Simulation summary

Within rVV10, VTaCSe2 (P3m1) is found to have a N(E) within ~0.2 eV of E_F of 0.252 states/eV per atom.
Within GW (G0W0@PBEsol), C2N2S3 (Pnma) (at 2 GPa) is found to have a computed min. direct gap of 4.565 eV.
Within EAM (force field), CoAgAl5 (R3m) (remark: doubtful: it relaxed to a cell whose proportions differ from the given one's by over 8%) is found to have a K_0 of 95 GPa.
SrVS3 (Pm-3m) (on the lattice of SrSiS3) was studied in TM, where its N(E) within ~0.2 eV of E_F equals 0.598 states/eV per atom, its spin polarization near the Fermi level equals 57.15 % and its largest local spin magnetic moment μ_spin equals 0.870 Bohr magnetons.
Cd2NF (I41/amd) was studied in SevenNet-l3i5 (machine-learned potential), where its E_form equals -0.49 eV per atom.
Within PET-MAD-S 1.6 (machine-learned potential), NbWGe2Si2 (C2/m) is found to have an average volume per atom of 14.8 Å^3/atom.
MgLiP (P4/nmm) was studied in HSE06, where its computed energy band gap equals 0.41 eV. Experimentally, MgLiP (cubic MgAgAs type (C1b, half-Heusler), F-43m) has a band gap of 2.3 eV (powder, 300 K, UV-Vis diffuse reflectance).
Within PET-OMAD-S (machine-learned potential), SiO2 (Ia-3d) (+1.5% (111) biaxial strain, out-of-plane dimension fixed) is found to have an E(ε) − E(0) of 4.754 meV atom⁻¹ and a ⟨σ_∥⟩ (tension positive) of 2.884 GPa.
Within r2SCAN, Ga3AlNP3 (Pmm2) is found to have an average volume per atom of 17.5 Å^3/atom.
Ga2AlPSe3 (Cm) was studied in HSE06, where its computed min. direct gap equals 1.593 eV.
MnCr2SnSe6 (R3) (cell parameters taken from MnCr2GeSe6) was studied in PBEsol+DMFT, where its computed energy band gap equals 0.00 eV.
Mo2WIn3O12 (C2/m) (cell parameters taken from Mo2WAl3O12) was studied in LDA, where its N(E) within ~0.4 eV of E_F equals 0.207 states/eV per atom.